Computed values

Compound; Symmetry; Case; Theory; Remark; Result; observed
Gd₂LaOSn; P4/mmm; -; PBEsol; not the ground state; "lattice constant a 4.789 Å; lattice constant c 4.979 Å; density 8.553 g/cm³; mean distance to the nearest neighbour 2.612 Å"; -
Cd₃MgS₃Se; Pmmm; biaxial ε∥ = +0.75%, (100) plane; HSE06; -; "lattice constant a 3.840 Å; lattice constant b 5.502 Å; lattice constant c 7.785 Å; density 5.418 g/cm³; mean distance to the nearest neighbour 2.710 Å; shortest distance from S to its first shell of neighbours 2.696 Å"; -
BeCd₃Mg₂Te₆; P3m1; -; r2SCAN; -; "lattice constant a 4.507 Å; lattice constant c 22.30 Å; density 4.913 g/cm³; mean distance to the nearest neighbour 2.727 Å"; -
1T-SiTe₂; -; -; r2SCAN+D3(BJ); -; "lattice constant a 3.779 Å; lattice constant c 6.736 Å; density 5.647 g/cm³; mean distance to the nearest neighbour 2.709 Å; shortest distance from Si to its first shell of neighbours 2.709 Å; longest distance from Si to its first shell of neighbours 2.709 Å"; SiTe2 (phase not stated): density = 4.39 g/cm³
FeOSe; P2₁/c; biaxial ε∥ = -2.4%, (100) plane; HSE06; -; "lattice constant a 5.378 Å; lattice constant b 5.111 Å; lattice constant c 5.222 Å; density 7.163 g/cm³; mean distance to the nearest neighbour 1.904 Å; shortest distance from Se to its first shell of neighbours 1.839 Å"; -
Tl2BiO5; C2/c; -2.25% uniaxial strain along [100]; r2SCAN; -; "lattice constant a 11.28 Å; lattice constant b 5.843 Å; lattice constant c 7.815 Å; density 9.527 g/cm³; mean distance to the nearest neighbour 2.190 Å; shortest distance from O to its first shell of neighbours 2.160 Å"; -
Fe₄STe₃; P4mm; biaxial ε∥ = +1.5%, (001) plane; rev-vdW-DF2; -; "lattice constant a 3.689 Å; lattice constant c 12.04 Å; density 6.469 g/cm³; mean distance to the nearest neighbour 2.406 Å; shortest distance from Te to its first shell of neighbours 2.481 Å; longest distance from Te to its first shell of neighbours 2.576 Å"; -
C₆H₄BBrO₂; C2/c; biaxial ε∥ = -1.5%, (001) plane; HSE06+D3; -; "lattice constant a 10.51 Å; lattice constant b 9.957 Å; lattice constant c 7.291 Å; density 1.979 g/cm³; mean distance to the nearest neighbour 1.243 Å; shortest distance from H to its first shell of neighbours 1.080 Å"; C6H4BBrO2 (C2/c): a = 10.725, b = 10.068, c = 7.208 Å (120 K, X-ray diffraction, on the paper's own axes)
HfTi2N2; Immm; -; r2SCAN; -; "lattice constant a 3.120 Å; lattice constant b 4.107 Å; lattice constant c 9.602 Å; density 8.159 g/cm³; mean distance to the nearest neighbour 2.098 Å"; -
C₆H₈N₂O₂; P2₁/c; at 0.5 GPa; HSE06+D3; -; "lattice constant a 3.951 Å; lattice constant b 8.809 Å; lattice constant c 8.814 Å; density 1.553 g/cm³; mean distance to the nearest neighbour 1.161 Å; shortest distance from C to its first shell of neighbours 1.082 Å"; C6H8N2O2 (P21/c): a = 3.997, b = 8.918, c = 8.925 Å (single crystal, 173 K, single-crystal X-ray diffraction, on the paper's own axes)
NiSiV; Pnma; biaxial ε∥ = -3%, (010) plane; r2SCAN; -; "lattice constant a 5.796 Å; lattice constant b 3.622 Å; lattice constant c 6.679 Å; density 6.524 g/cm³; mean distance to the nearest neighbour 2.301 Å; shortest distance from Si to its first shell of neighbours 2.226 Å"; NiSiV (Pnma): a = 5.956 Å (powder, Guinier X-ray diffraction, on the paper's own axes)
ZnCdMnNbO6; P1; no spin; r2SCAN; -; "lattice constant a 5.232 Å; lattice constant b 5.232 Å; lattice constant c 5.411 Å; density 6.577 g/cm³; mean distance to the nearest neighbour 1.962 Å"; -
Ca₄SeSr₂Te₅; C2/m; -2% [010] uniaxial strain; HSE06; -; "lattice constant a 7.892 Å; lattice constant b 13.35 Å; lattice constant c 7.887 Å; density 4.451 g/cm³; mean distance to the nearest neighbour 3.131 Å; shortest distance from Te to its first shell of neighbours 3.146 Å"; -
La4CoBiSb; Amm2; +3% uniaxial strain along [100]; r2SCAN; -; "lattice constant a 4.982 Å; lattice constant b 5.139 Å; lattice constant c 16.91 Å; density 7.252 g/cm³; mean distance to the nearest neighbour 2.926 Å; shortest distance from La to its first shell of neighbours 2.491 Å"; -
AuBiNa₂; Cmcm; -; PBEsol; -; "lattice constant a 9.457 Å; lattice constant b 7.588 Å; lattice constant c 5.825 Å; density 7.182 g/cm³; mean distance to the nearest neighbour 2.978 Å"; a = 9.447 Å (single crystal, single-crystal X-ray diffraction, on the paper's own axes)
GeIrMnMo; F-43m; -; PBEsol; doubtful; "lattice constant a 6.024 Å; density 12.63 g/cm³; mean distance to the nearest neighbour 2.608 Å; shortest distance from Ir to its first shell of neighbours 2.608 Å; longest distance from Ir to its first shell of neighbours 2.608 Å"; -